rhombohedral B4C (space group R-3m) | LAK | K0: 231 GPa; vs observed: bulk modulus = 254 GPa (rhombohedral, 298 K)
half-Heusler CoHfSb | optB86b-vdW | K0: 150 GPa
stibnite Sb₂S₃ (space group Pnma) | HSE06+D3, Reuss's bound, as under hydrostatic pressure | K0: 34 GPa; vs observed: bulk modulus = 27.2 GPa (300 K, synchrotron powder XRD)
cubic SnMg₂ | BEEF-vdW | K0: 39 GPa; vs observed: bulk modulus = 41.3 GPa (single crystal, from measured single-crystal elastic constants)
hexagonal Cr₂GaC (chromium gallium carbide) (space group P6₃/mmc) | optB86b-vdW | K0: 178 GPa; vs observed: bulk modulus = 188 GPa (powder, synchrotron XRD in a diamond anvil cell to 50 GPa)
zinc-blende AlAs | rVV10 | K0: 65 GPa; vs observed: bulk modulus = 77 GPa (zincblende)
tetragonal TmPO₄ (space group I4₁/amd) | HSE06, Reuss's bound, as under hydrostatic pressure | K0: 151 GPa; vs observed: bulk modulus = 144 GPa (zircon, 300 K, high-pressure XRD)
monoclinic KPb₂Cl₅ (potassium lead chloride) (space group P2₁/c) | BLYP, Reuss's bound, as under hydrostatic pressure | K0: 7 GPa
tetragonal Pb₂CsBr₅ (space group I4/mcm) | r2SCAN+rVV10, Reuss's bound at 300 K | K0: 13 GPa; vs observed: bulk modulus = 11.5 GPa (tetragonal layered, high-pressure diffraction)
gamma-CuBr (space group F-43m), on the r2SCAN structure | RPA | K0: 44 GPa; vs observed: bulk modulus = 39 GPa (zincblende)
orthorhombic LaGaO3 (space group Pnma) | revPBE+D3 | K0: 160 GPa; vs observed: bulk modulus = 172 GPa (isothermal equation of state from diffraction to 2.2 GPa)
alpha-Zr (space group P63/mmc) | PET-MAD, Reuss's bound at 300 K, on a structure that the potential relaxed and DFT didn't | K0: 82 GPa; vs observed: bulk modulus = 89.2 GPa
RbTi2(PO4)3 (space group R-3c) | PET-OMAD, Reuss's bound at 300 K, on a structure that the potential relaxed and DFT didn't | K0: 113 GPa; vs observed: bulk modulus = 104 GPa (R-3c, single crystal, high-pressure single-crystal XRD)
zinc-blende InAs (space group F-43m) | revPBE | K0: 45 GPa; vs observed: bulk modulus = 58.4 GPa
CsCl-type CdTm | HSEsol | K0: 69 GPa
marshite (CuI) | GGA-PBEsol | K0: 49 GPa; vs observed: bulk modulus = 36.6 GPa (powder, high-pressure neutron diffraction)
wurtzite BeO (space group P6₃mc) | BLYP | K0: 204 GPa; vs observed: bulk modulus = 220 GPa (room temperature or extrapolated to static limit)
cubic SnBaO₃ (space group Pm-3m) | revPBE | K0: 124 GPa; vs observed: bulk modulus = 176 GPa (cubic perovskite, powder, 300 K, high-pressure synchrotron x-ray diffraction)
AgAuTe4 (space group P2/c) | HSE06, Reuss's bound, as under hydrostatic pressure | K0: 26 GPa; vs observed: bulk modulus = 41.1 GPa (low-pressure monoclinic P2/c, single crystal, 300 K, high-pressure XRD)
cubic FeV₂O₄ (iron vanadium oxide) (space group Fd-3m) | B3LYP | K0: 176 GPa
A15 Mo₃Si (space group Pm-3n) | r²SCAN | K0: 265 GPa
cubic Laves phase Cr₂Nb | BEEF-vdW | K0: 225 GPa; vs observed: bulk modulus = 229.4 GPa (experiment quoted from Chu et al. 1995)
chalcopyrite-type ZnSiP₂ | rVV10 | K0: 83 GPa; vs observed: bulk modulus = 97.5 GPa (powder)
rock-salt PbTe | BLYP | K0: 32 GPa; vs observed: bulk modulus = 45.6 GPa (rock salt, 0 K, ultrasonic wave velocity in single crystal)